Simulation summary

Formula; Space group; experiment; Theory; E_f [eV per atom]
rhombohedral Sr2CuSbI2; R3m, #160; -; r²SCAN+rVV10; -1.3
orthorhombic LiNH2; Pnma, #62; LiNH2 (I-4): formation enthalpy = -179.5 kJ/mol (powder, 298.15 K, National Bureau of Standards selected thermochemical value); r²SCAN+D3; -0.6